Within r2SCAN, PtSc₂O₄ (No. 64) (non-spin-polarized) is found to have a calculated VBM–CBM gap of 1.95 eV.
Within r2SCAN, BaRh2SiS6 (P-1) is found to have a formation enthalpy of -1.04 eV atom⁻¹.
Within r2SCAN+rVV10, Ag₄WTe₄ (No. 2) is found to have a formation enthalpy of -0.06 eV atom⁻¹.
CaCl₂ (No. 225) was studied in r2SCANh, where its formation enthalpy equals -2.72 eV atom⁻¹. In experiments on CaCl2 (Pnnm), the formation enthalpy is -795.7 kJ/mol (298 K, experimental value from the JANAF tables).